Computed values

When C2H3N (space group P21/c) (P = 6 GPa) is calculated with r2SCAN+D3(BJ)-ATM, the cell volume per atom is 8 Å3/atom. When C2H3N (P21/c) at ambient pressure is measured, the volume is 9.72 Å³/atom (293 K, diffraction).
We ran SCAN on Sc2TaNbO8 (scandium tantalum niobium oxide) (space group P2) (remark: doubtful: it includes the strain energy of another functional's geometry) and found that its E_form is -3.5 eV/atom.
We ran DFT-r2SCAN on intermetallic TaNi4 (space group R-3m) and found that its electronic density of states near the Fermi level (within about 0.2 eV) is 1.151 states/eV per atom, its electron spin polarization in an energy window around EF is -58.72 %, its VRH shear modulus G is 64.13 GPa, its isotropic Young's modulus in the Voigt–Reuss–Hill (VRH) scheme is 173.1 GPa, its elastic stiffness constant C11 is 285.3 GPa and its elastic stiffness constant C12 is 157.0 GPa.
When ZnHgCd2SeTe3 (space group Pmm2) is calculated with DFT-PBEsol, the frequency of the lowest Γ-point optical mode (negative values denote imaginary frequencies) is 24.30 1/cm.
When Mn2CrSi (manganese chromium silicide) (space group I4/mmm) is calculated with MGGAC, the theoretical E_gap is 0.0 eV.
We ran DFT-r2SCAN on PuRu3B2 (plutonium ruthenium boride) (space group P6/mmm) and found that its total magnetic moment per atom is 0.7 μB/atom.
When La2SbSe (space group Fd-3m) ((001) biaxial strain, ε = +2.4%) is calculated with DFT-r2SCAN, the theoretical E_gap is 0.0 eV.
We ran r2SCAN-L on HgO (space group P3221) (+1.5% biaxial strain in the (10-10) plane, other dimensions held) (remark: doubtful) and found that its hole effective mass (harmonic mean over directions) is 2.203 m_0.